Simulation summary

Formula	Symmetry	Case	Functional	Remark	Result	measured
Ba₂CrO₆U	No. 225	-	PBEsol+U	-	maximum site-projected spin moment 2.682 μ_B	-
CuF₆Ti	No. 87	-	HSE06	-	maximum site-projected spin moment 0.875 μ_B	-
Mg₂MnN₄Zr	No. 10	-	PBEsol+SOC	-	maximum site-projected spin moment 2.709 μ_B; highest atom-resolved orbital moment m_L in absolute value 0.016 μ_B	-
CrGa	Fd-3m	-	r2SCAN+SOC	-	maximum site-projected spin moment 3.413 μ_B; highest atom-resolved orbital moment m_L in absolute value 0.010 μ_B	-
CaFe₃O₄	No. 221	two-up, one-down spin sequence	HSE06	-	maximum site-projected spin moment 3.524 μ_B; energy relative to the FM-initialized state -4.967 meV per Fe atom	-
Bi₂FeO₆Sr	No. 146	-	r2SCAN	-	maximum site-projected spin moment 4.038 μ_B	-
H₁₂MnO₉Te	No. 146	at a pressure of 3 GPa	WC	-	maximum site-projected spin moment 4.449 μ_B	-
CrFrS₂	No. 166	tetrahedral magnetic structure	HSE06	-	maximum site-projected spin moment 3.015 μ_B; ΔE relative to the FM-initialised state 67.26 meV per Cr atom	-
AlCr	No. 227	-	WC	-	maximum site-projected spin moment 1.358 μ_B	-
wolframite-type MoNiO₄	-	at a pressure of 5 GPa	PBEsol	-	maximum site-projected spin moment 1.431 μ_B	MoNiO4 (C2/m) at ambient pressure: ordered moment 1.45 μB (for Ni, 1.5 K, neutron powder diffraction)
TiCoCuNi	F-43m	on the lattice of TiCoCuAl	r2SCAN	doubtful	maximum site-projected spin moment 1.720 μ_B	-
Ba₃IrO₆	No. 12	-	r2SCAN	-	maximum site-projected spin moment 1.652 μ_B	-